How well do first-principles methods describe Nb5Cu4Si4 (I4/m)?

Volume
- calculated, MACE-MPA-0 (machine-learned potential): 14.45 Å³/atom
- calculated, r2SCAN meta-GGA: 14.31 Å³/atom
- calculated, GGA-PBE: 14.55 Å³/atom
- calculated, DFT-LDA: 13.79 Å³/atom
- experiment: 14.38 Å³/atom (diffraction)

Lattice constant c
- calculated, r2SCAN meta-GGA: 3.593 Å
- calculated, GGA-PBE: 3.612 Å
- experiment: 3.6 Å (diffraction)

Lattice constant a
- calculated, r2SCAN meta-GGA: 10.18 Å
- calculated, GGA-PBE: 10.23 Å
- experiment: 10.191 Å (tetragonal, X-ray diffraction)